{"formula": "TaNi3", "sg": "Pmmn", "case": "+1.5% uniaxial strain along [001]", "experiment": "unstrained TaNi3 (Pmmn): volume 12.34 Å³/atom (diffraction)", "xc": "EAM (force field)", "V/N [Å³ per atom]": 12.0}
{"formula": "PbSrTi₂O₆", "sg": "I4̄2m, No. 121", "xc": "r2SCAN meta-GGA", "V/N [Å³ per atom]": 12.1}
{"formula": "AuCu3-type LuGa₃", "experiment": "volume 18.11 Å³/atom (diffraction)", "xc": "DFT (PBE)", "V/N [Å³ per atom]": 18.8}
{"formula": "ScBi₂FeO₆", "sg": "R3, No. 146", "xc": "SevenNet-0 (machine-learned potential)", "V/N [Å³ per atom]": 13.5}
{"formula": "Cu₃Zn₂Al₅", "sg": "Cm, No. 8", "case": "+2.4% axial strain in the [001] direction", "xc": "DFT (PBEsol)", "V/N [Å³ per atom]": 14.6}
{"formula": "anatase-type zirconium(IV) oxide", "case": "+2% biaxial strain parallel to (001)", "experiment": "unstrained ZrO2 (P21/c): volume 11.70 Å³/atom (diffraction)", "xc": "DFT (PBEsol)", "V/N [Å³ per atom]": 14.4}
{"formula": "WCo₇", "sg": "Pmm2, No. 25", "xc": "MACE-MPA-0 (machine-learned potential)", "V/N [Å³ per atom]": 11.4}
{"formula": "VZn₃", "sg": "Pm3̄m, No. 221", "experiment": "volume 14.24 Å³/atom (diffraction)", "xc": "SevenNet-l3i5 (machine-learned potential)", "V/N [Å³ per atom]": 14.1}